Computed values

Crystal, Space group, System, Functional, Remark, Result, measured
Ti2Au2C, "R-3m, no. 166", -, DFT-PBEsol, -, average DOS within approximately ±0.2 eV of the Fermi level 0.469 states/eV per atom; Voigt–Reuss–Hill shear modulus 66.81 GPa; modulus of elasticity (Hill average) 177.1 GPa; C11 251.3 GPa; C12 114.2 GPa; C13 126.0 GPa, -
Sr2SnO4, P42/ncm, "+1% uniaxial strain along [001], other dimensions held", DFT-HSE06, -, calculated bandgap 4.51 eV, "unstrained Sr2SnO4 (Cmce): optical gap 4.6 eV (roughly, at an unstated temperature, by optical absorption)"
Ir3Zn4, "R-3m, no. 166", -, DFT-HSE06, without LO-TO splitting, highest-frequency Γ mode without LO–TO splitting 241 cm^-1, -
Ge2SnSSe2, C2, C2 order with 50% unlike pairs, DFT (LDA), doubtful: it relaxed to a cell whose proportions differ from the given one's by over 8%, atomic volume 22.0 Å^3/atom, -